Calculated properties

## CdSiBi2 (space group P3m1)
MACE-MPA-0 (machine-learned potential) results
remark: without LO-TO splitting
highest optical phonon frequency at Γ: 256 1/cm

## C15 Al2Sc
DFT-PBE results
density ρ: 3.009 g cm⁻³
nearest-neighbor distance averaged over all atoms: 2.837 Å
lattice parameter a: 7.587 Å
Sc-site bond length averaged over the 16 nearest neighbours: 3.180 Å
measured: density = 3.017 g/cm³ (X-ray density), a = 7.58 Å (powder XRD)

## Al2ZnNiBe2 (space group Pm), 12 GPa
RPBE results
density of states within about 0.4 eV of the Fermi energy: 0.299 states/eV per atom

## PtZrP2Cl2 (space group Pm)
DFT (LDA) results
remark: doubtful: the gap is so narrow that the bands may be crossed or inverted
theoretical smallest direct gap: 0.214 eV

## AgCuCl2 (space group R-3m), at 16 GPa
DFT-PBE results
volume per atom: 15.7 Å3/atom

## wurtzite GaP (space group P63mc)
GW (G0W0 from LDA) results
theoretical Eg: 1.96 eV
measured: GaP (P63mc): band gap = 2.19 eV (nanostructure, film, 10 K, photoluminescence excitation)

## AlYO3 (space group Imma), (001) plane strained biaxially by +2%
DFT (LDA) results
electron effective mass: 0.78 m_0

## thortveitite-type Cd2As2O7 (space group C2/m)
DFT-PBEsol results
volume per atom: 13.7 Å3/atom
measured: volume = 13.55 Å³/atom (293 K, diffraction)

## AlGaAsSb (space group R3m), (0001) plane strained biaxially by +1.6%
DFT-PBEsol results
εzz (z normal to the (0001) plane): -0.851 %

## Al3As2Sb (space group P3m1), lattice fixed to that of Al3P2Sb
HSEsol results
theoretical smallest direct gap: 1.778 eV

## CrNaCsF6 (space group Imma)
PBE+U results
largest single-site spin moment (m_max): 2.050 μ_B

## MoW3O12 (space group P4/mmm), (110) plane strained biaxially by +2%
HSE06@PBE results
theoretical Eg: 1.77 eV

## CsCu2Br3 (space group Cmcm), -3.6% biaxial strain in the (001) plane, other dimensions held
DFT-PBE results
nearest-neighbor distance averaged over all atoms: 2.647 Å
shortest Cs–neighbor distance in the first coordination shell: 3.595 Å
maximum first-shell Cs–neighbour separation r_max: 3.764 Å

## SiS2 (space group P63/mmc)
PBE+D3 results
density of states within about 0.2 eV of the Fermi energy: 0.132 states/eV per atom

## GaScYN3 (space group Imm2)
BLYP results
electron effective mass: 0.42 m_0

## SnSi7C8 (space group P3m1)
PET-OMAD-S (machine-learned potential) results
min. optical phonon freq. at Γ (imag. as negative): 69.41 1/cm